Simulation summary

Calculations on Hf2 Nb1 V6 [I4₁/amd, No. 141] with PBE yield an average volume per atom of 16 Å³/atom.
With HSEsol, we obtain for double perovskite Cs₂CuSbBr₆ an average volume per atom of 32 Å³/atom.
With r2SCAN+rVV10, we obtain for Cl9 Cs3 Zr2 [R-3m, No. 166] an average volume per atom of 30 Å³/atom.
Calculations on PmHO [R-3m] with r²SCAN yield an average volume per atom of 14 Å³/atom.
When O8 P2 Pb3 (C2/c) is measured, the volume is 13.72 Å³/atom (diffraction). Calculations on O8 P2 Pb3 [Cm, No. 8] with PBE yield an average volume per atom of 15 Å³/atom.
With r²SCAN, we obtain for Ba1 Cd1 H4 [I4₁/a, No. 88] an average volume per atom of 16 Å³/atom.
Calculations on Al2 Co1 Cr1 O6 [R3, No. 146] with PBE yield an average volume per atom of 9 Å³/atom.
Calculations on Rb2VOF5 [Imm2] with r²SCAN yield an average volume per atom of 22 Å³/atom.
With PBE, we obtain for Pd1 S1 Ta5 W3 [P4/nmm, No. 129] an average volume per atom of 17 Å³/atom.
Calculations on As2 Ba1 Li2 [I4/mmm, No. 139] with r2SCAN+rVV10 yield an average volume per atom of 22 Å³/atom.
Calculations on Ga3 P1 Se3 [Cm, No. 8] with HSE06 yield an average volume per atom of 24 Å³/atom.
Calculations on Al7 Se10 [R32, No. 155] with HSEsol yield an average volume per atom of 25 Å³/atom.
With r²SCAN, we obtain for Lu1 Si1 [Cmcm, No. 63] an average volume per atom of 20 Å³/atom.
Calculations on Br6 Li1 Mn1 Ru1 [P312, No. 149] with r2SCAN+U yield an average volume per atom of 27 Å³/atom.
Calculations on Eu(OCN)2 [Fdd2] with r²SCAN yield an average volume per atom of 14 Å³/atom.
With r²SCAN, we obtain for Cd2 S4 Si1 [I-4, No. 82] an average volume per atom of 23 Å³/atom.
With r2SCAN+rVV10, we obtain for Au1 Bi1 Rb2 [P6₃/mmc, No. 194] an average volume per atom of 36 Å³/atom.
With r2SCAN+U+rVV10, we obtain for KFeSiO4 [F-43m] an average volume per atom of 18 Å³/atom.
Calculations on CsRb3F3 [Pm-3m] with r²SCAN yield an average volume per atom of 29 Å³/atom.
Calculations on FeB-type YPt [Pnma, No. 62] with PBEsol yield an average volume per atom of 21 Å³/atom.
With r²SCAN, we obtain for Ga1 Ni2 Si3 [R3m, No. 160] an average volume per atom of 13 Å³/atom.
Experimentally, O4 S1 Zn1 (Pnma) has a volume of 11.48 Å³/atom (diffraction). Calculations on O4 S1 Zn1 [P3₁21, No. 152] with r²SCAN yield an average volume per atom of 13 Å³/atom.
Calculations on Co2 Ge2 N8 U5 [I4/mmm, No. 139] with PBE yield an average volume per atom of 14 Å³/atom.
Calculations on Ag2 Cs1 Ta1 Te4 [P2, No. 3] with r²SCAN yield an average volume per atom of 41 Å³/atom.